1. Cu4Hf3O8 (R-3m), (21-31) surface: r²SCAN (remark: may be polar) surface formation energy 1.09 J m-2
2. VNi2Bi (P4/nmm): r²SCAN formation energy per atom -0.06 eV per atom
3. Sn2GeS3 (Pnma): HSE computed smallest direct band-gap energy Eg,dir 1.40 eV, computed E_gap with SO coupling 1.21 eV
4. Rb2Lu2Ti3O10 (P21/c): r²SCAN weighted surface energy γ̄ (Wulff shape) 0.28 J m-2, Wulff area ratio A_{hkl}/A_total for the dominant form 80 %, equilibrium morphology flatness 6.98, elongation of the equilibrium crystal shape 1.1, formation energy at a particle size of 5 nm -3.208 eV per atom
5. AgReO4 (I41/a): G0W0 with spin-orbit coupling computed bandgap energy 3.75 eV
6. Ti3Sn2O8 (R-3m): r²SCAN volume per atom 16.0 Å³/atom
7. LiMg2Al2PTe4 (P21): r²SCAN bulk elastic modulus 42 GPa
8. CsZr2N3 (P63/mmc): r²SCAN formation energy per atom -1.43 eV per atom
9. NbAg3Po4 (P-43m): r2SCAN+rVV10 (remark: with spin-orbit coupling) energy relative to competing phases 113 meV per atom
10. Rh2SnTe (Pmn21), (101) slab: the study of adsorption in HSE06 (starting from r2SCAN+rVV10's structures) Ead of H using HSE06 -0.41 eV
11. GeNb2Te4 (P21/c), (100) surface: r2SCAN+rVV10 IP 4.59 eV
12. YCI (C2/m): r2SCAN+rVV10 formation energy per atom -1.06 eV per atom
13. ordered WGe1.5Si0.5 (P-4m2), (111) slab: r²SCAN surface formation energy 2.00 J m-2
14. HfCo2 (P63/mmc), (10-12) slab: r²SCAN surface formation energy 2.39 J m-2
15. Rb2Ba2Ca3H12 (R-3), (01-12) slab: r²SCAN surface formation energy 0.43 J m-2
16. SrZrVGeO (P4/nmm): r²SCAN bulk elastic modulus 110 GPa
17. Ge3As4 (P-43m): HSE net magnetization 0.00 μB/atom
18. KCuTe (P63/mmc): r2SCAN+rVV10 volume per atom 27.9 Å³/atom [expt.: volume 28.57 Å³/atom (diffraction)]
19. Ra5Hg3Sb (I4/mmm): r2SCAN+D4 volume per atom 42.2 Å³/atom
20. NaFe2(AsO4)(SO4)2 (P-1): HSE computed bandgap energy 3.80 eV
21. Ca3Al2Ti3O12 (Ia-3d): GGA-PBEsol formation energy per atom -3.19 eV per atom
22. Ba2Pt2Al (Fdd2): r²SCAN computed bandgap energy 0.00 eV
23. K12(AsO5)(AsO4)3 (P1): r2SCAN+rVV10 bulk elastic modulus 34 GPa
24. GaSbO4 (I41md): r²SCAN shear modulus 110 GPa, elastic modulus (E) 283 GPa